DFT results

| compound | space group | system | theory | remark | result | lab value |
|---|---|---|---|---|---|---|
| TaN | Pm-3m | - | DFT (LDA) | - | density of states within about 0.2 eV of the Fermi energy 0.726 states/eV per atom | - |
| Sn2In2STe4 | P-3m1 | - | r²SCAN-L | - | density of states within about 0.2 eV of the Fermi energy 0.084 states/eV per atom | - |
| V3Mo2Ru | P4/mmm | - | DFT (r2SCAN) | - | density of states within about 0.2 eV of the Fermi energy 0.652 states/eV per atom; direction-averaged ω$_{p}$ 6.159 eV; unscreened plasma energy in the basal plane 6.390 eV; free-carrier plasma energy in the c direction 5.670 eV; direction-averaged ρλ 7.862 10⁻¹⁶ Ω m²; basal-plane ρλ 7.446 10⁻¹⁶ Ω m² | - |
| ordered Sr$_{0.5}$Ca$_{0.5}$Fe$_{2}$Ge$_{2}$ | Cmmm | - | HSEsol | - | density of states within about 0.2 eV of the Fermi energy 0.307 states/eV per atom; spin polarisation of the electronic states near the Fermi level 19.30 %; largest single-site spin moment (m$_{max}$) 3.061 Bohr magnetons | - |
| NbIr | P2/m | - | HISS | - | density of states within about 0.2 eV of the Fermi energy 0.624 states/eV per atom | - |
| ZrRu$_{3}$B | Pm-3m | in the TaRu$_{3}$B lattice | MS1 | - | density of states within about 0.2 eV of the Fermi energy 0.367 states/eV per atom | - |
| SrAu$_{2}$MgSn | I-4m2 | - | DFT (r2SCAN) | - | density of states within about 0.2 eV of the Fermi energy 0.525 states/eV per atom; direction-averaged ω$_{p}$ 5.008 eV; unscreened plasma energy in the basal plane 4.995 eV; free-carrier plasma energy in the c direction 5.034 eV; direction-averaged ρλ 13.95 10⁻¹⁶ Ω m²; basal-plane ρλ 13.13 10⁻¹⁶ Ω m² | - |
| VSi$_{2}$ | Fddd | (100)-plane biaxial strain: -1.5%, cell clamped out of plane | DFT-PBEsol | - | density of states within about 0.2 eV of the Fermi energy 0.496 states/eV per atom; strain energy 8.674 meV/atom; average in-plane stress (tensile positive) -7.751 GPa | - |
| Ti$_{2}$C | P-3m1 | - | rMS-RPBEl | - | density of states within about 0.2 eV of the Fermi energy 0.743 states/eV per atom; average Fermi velocity 2.574 10⁵ m/s | - |
| GeSn$_{6}$C | P3m1 | biaxially strained by +2.4% in the (0001) plane | DFT-PBEsol | - | density of states within about 0.2 eV of the Fermi energy 0.355 states/eV per atom; strain energy 9.310 meV/atom; average in-plane stress (tensile positive) 2.044 GPa | - |
| ZrRuSe | F-43m | - | AM05 | - | density of states within about 0.2 eV of the Fermi energy 0.120 states/eV per atom | - |
| W$_{3}$Cu$_{2}$Al$_{3}$ | P3m1 | - | TM | - | density of states within about 0.2 eV of the Fermi energy 0.573 states/eV per atom | - |
| Cu2IrHg | P4/mmm | on the lattice of Cu2IrZn | MS-B86bl | - | density of states within about 0.2 eV of the Fermi energy 0.484 states/eV per atom; average Fermi velocity 5.201 10⁵ m/s | - |
| Nb$_{2}$CuAl | I4/mmm | - | hybrid DFT (HSE06) | - | density of states within about 0.2 eV of the Fermi energy 0.389 states/eV per atom; average Fermi velocity 6.079 10⁵ m/s | - |
| ordered Sr$_{0.5}$Ca$_{0.5}$Si$_{2}$ | P-3m1 | - | hybrid DFT (HSE06) | - | density of states within about 0.2 eV of the Fermi energy 0.147 states/eV per atom | - |
| Co$_{2}$NiGe$_{2}$ | R3m | - | WC | - | density of states within about 0.2 eV of the Fermi energy 0.497 states/eV per atom | - |
| Ta$_{2}$Nb$_{5}$ | R-3m | - | BEEF-vdW | - | density of states within about 0.2 eV of the Fermi energy 1.474 states/eV per atom | - |
| Hf$_{2}$ZrNbN$_{4}$ | P3m1 | - | DFT-PBEsol | - | density of states within about 0.2 eV of the Fermi energy 0.349 states/eV per atom; Voigt–Reuss–Hill shear modulus 164.8 GPa; Young's modulus (Voigt–Reuss–Hill average) 415.2 GPa; C11 533.9 GPa; C12 158.9 GPa; C13 162.8 GPa | - |
| Hf2S | P63/mmc | - | DFT (r2SCAN) | doubtful | density of states within about 0.2 eV of the Fermi energy 0.423 states/eV per atom | - |
| Si$_{2}$Ge$_{3}$C | Imm2 | 20 GPa | DFT-PBEsol | - | density of states within about 0.2 eV of the Fermi energy 0.077 states/eV per atom | - |
| ScCu$_{4}$Zn | F-43m | - | DFT (LDA) | - | density of states within about 0.2 eV of the Fermi energy 0.508 states/eV per atom | - |
| Pt2B | P63/mmc | +3.38% shear strain between [0001] and [11-20] | hybrid DFT (HSE06) | - | density of states within about 0.2 eV of the Fermi energy 0.478 states/eV per atom; strain energy -1.133 meV/atom; shear stress -0.378 GPa | - |
| Ti$_{3}$Al | Pmmn | - | DFT-PBEsol | - | density of states within about 0.2 eV of the Fermi energy 0.936 states/eV per atom; Voigt–Reuss–Hill shear modulus 64.74 GPa; Young's modulus (Voigt–Reuss–Hill average) 164.9 GPa; structural energy difference relative to the P63/mmc form 17.25 meV/atom; Poisson's ratio (Voigt–Reuss–Hill average) 0.274; isotropic aggregate V$_{P}$ 6.890 km s⁻¹ | Ti3Al (P63/mmc): shear modulus = 59 GPa, Young's modulus = 144.7 GPa, Poisson's ratio = 0.31 (polycrystal, 298 K) |
| Nb$_{3}$Rh | Pm-3n | biaxially strained by +1.5% in the (001) plane | r²SCAN+SOC | - | density of states within about 0.2 eV of the Fermi energy 0.663 states/eV per atom; strain energy 10.27 meV/atom; average in-plane stress (tensile positive) 6.279 GPa | - |